Calculated properties

[HSE] ordered Ga0.4Al0.6N in Imm2, No. 44, under an applied pressure of 10 GPa: calculated minimum vertical band gap = 4.666 eV [observed: Ga0.4Al0.6N (alloy, P63mc): band gap = 5.0 eV (film, 10 K, band-edge photoluminescence peak)]
[MS-PBEl] MgCu2SnSe4 in P-42m: DOS within ~0.2 eV of EF = 0.136 states/eV per atom
[r²SCAN] Sc2ZnSi2 in P4/mbm: intrinsic resistivity at 300 K = 24 μΩ·cm
[rev-vdW-DF2] Ba3 N1 P1 in P6_3/mmc, No. 194: cell volume per atom = 30 Å3/atom
[PET-OMat-S (machine-learned potential)] As1 Ga3 In1 Sb3 in R3m, No. 160, -4.5% biaxial strain parallel to (0001): elastic strain energy = 37.31 meV atom⁻¹, average in-plane stress (tensile positive) = -4.603 GPa
[LDA] Ba2Cd2Cu4ZnHg in C222: DOS within ~0.4 eV of EF = 0.509 states/eV per atom
[GGA-PBEsol] Mo4 Nb1 in Fmmm, No. 69 (remark: doubtful: it relaxed to a cell whose proportions differ from the given one's by over 8%): DOS within ~0.4 eV of EF = 0.547 states/eV per atom, largest normal-mode wavenumber at the simulation cell's Brillouin-zone center = 268.4 cm⁻¹
[PET-MAD-S 1.6 (machine-learned potential)] Cu6 Ir1 Sc1 in Fm-3m, No. 225 (remark: without LO-TO splitting): highest optical phonon frequency at Γ = 265 cm⁻¹
[r2SCAN+rVV10+SOC] Au2 Cd1 Se1 Si1 Te3 in Cm, No. 8: electron effective mass m* = 0.09 m₀
[r²SCAN] wolframite-type scandium orthoniobate, +3% biaxial strain parallel to (001): cell volume per atom = 12 Å3/atom
[SOGGA11] CdHgSe2 in P3m1: cell volume per atom = 32 Å3/atom
[vdW-DF-C09] Ga2 Mg1 Zr1 in P4/mmm, No. 123: DOS within ~0.2 eV of EF = 0.301 states/eV per atom, mean Fermi velocity ⟨vF⟩ = 7.259 10⁵ m/s
[r²SCAN] O6 Pb2 Sc1 Ta1 in Amm2, No. 38: unit-cell parameter a = 8.105 angstrom, lattice constant b = 5.800 angstrom, c lattice constant = 5.880 angstrom, ρ = 8.846 g/cm3, mean nearest-neighbour distance = 2.038 angstrom
[HSEsol] S3 Se1 Sn1 Ti1 in Pm, No. 6, under an applied pressure of 2 GPa: calculated band-gap energy = 0.0 eV
[GGA-PBEsol] Rh1 Te2 Ti6 in P-62m, No. 189: bulk elastic modulus = 136 GPa
[PET-OMAD-S (machine-learned potential)] Pd1 Sb1 Sr1 in P6_3/mmc, No. 194: min. optical phonon freq. at Γ (imag. as negative) = 47.04 cm⁻¹